First-principles data

CoMnRhSb (space group F-43m) by DFT-r2SCAN => total magnetic moment per atom 1.50 μ_B/atom [measured: CoMnRhSb (alloy, F-43m): saturation moment per atom 1.375 μB (5 K, SQUID magnetometry)]